DFT results

Within revPBE+D3, pyrochlore Y2Ti2O7 (Fd-3m) (remark: the highest of several) is found to have a νLO(Γ) of 716 cm^-1. Experiment gives Rh2Y (Fd-3m) a volume of 17.49 Å³/atom (diffraction). Within SCAN, Rh2Y (Fd-3m) is found to have an atomic volume of 17.4 A^3/atom.